Simulation summary

* Zn4S3Te (R3m, no. 160), under uniaxial strain of -4.5% in the [0001] direction, other dimensions fixed: r2SCAN meta-GGA (remark: without LO-TO splitting) highest-frequency Γ mode without LO–TO splitting 359 1/cm
* MgGeP2O8 (C2/m, no. 12), uniaxial [001] strain of -2%: r2SCAN meta-GGA wavenumber of the lowest-lying optical phonon at the Brillouin zone centre (negative if imaginary) 175.6 1/cm, average high-frequency dielectric constant 2.929, directionally averaged long-wavelength refractive index 1.712
* VPd3 (Pm-3m), +2.25% uniaxial strain along [111], other dimensions held: DFT (PBEsol) (remark: not the ground state; doubtful) energy difference ΔE with respect to the unstrained lattice 8.036 meV per atom
* AlMoN2 (P3m1, no. 156): DFT (PBEsol) mean atomic volume 11 A^3/atom
* BeCd2Hg3Te6 (P3m1): HISS calculated minimum vertical band gap 1.004 eV
* Zn5Y (P6/mmm, no. 191): TM mean atomic volume 16 A^3/atom; vs experiment: volume 17.00 Å³/atom (diffraction)
* SnCd2SiN4 (I-4, no. 82): HSE06 hybrid DFT calculated band gap Eg 1.7 eV
* 2H-MoTe2 (P63/mmc, no. 194), under 3 GPa: PBEsol+DMFT largest long-lived d-shell local moment in the paramagnetic state 0.045 μ_B, maximum equal-time d-shell moment 1.778 μ_B
* NiRu2W (P4/mmm, no. 123), uniaxial [001] strain of +2%: HSE06 hybrid DFT density of states within about 0.2 eV of the Fermi energy 0.340 states/eV per atom, Fermi-surface average of vF 7.162 10⁵ m/s, energy difference ΔE with respect to the unstrained lattice 4.629 meV per atom, uniaxial stress (tension positive) 5.713 GPa
* Ga2In2Se3Te (Cm, no. 8), (100) biaxial strain, ε = -1%: DFT-LDA energy difference ΔE with respect to the unstrained lattice 1.586 meV per atom, mean in-plane stress (negative in compression) -0.953 GPa
* OsMn2Si (Pmmm, no. 47), (100) biaxial strain, ε = -1.2%: DFT (PBEsol) (remark: doubtful) wavenumber of the lowest-lying optical phonon at the Brillouin zone centre (negative if imaginary) 123.7 1/cm
* Zr2N2Se (P63/mmc, no. 194), (0001) biaxial strain, ε = -1%: DFT (PBEsol) wavenumber of the lowest-lying optical phonon at the Brillouin zone centre (negative if imaginary) 74.57 1/cm
* Mg3Ru (P63/mmc): HSE06 hybrid DFT wavenumber of the lowest-lying optical phonon at the Brillouin zone centre (negative if imaginary) 62.46 1/cm
* Cs4BaSr3Bi4 (I-42m), +1.6% biaxial strain in the (001) plane: r²SCANh calculated minimum vertical band gap 1.501 eV
* FeInBaF6 (P3m1, no. 156): DFT (PBEsol) heat of formation -2.6 eV atom⁻¹
* TiPb2S3Se3 (P3m1, no. 156): r²SCAN+D3(BJ) heat of formation -0.5 eV atom⁻¹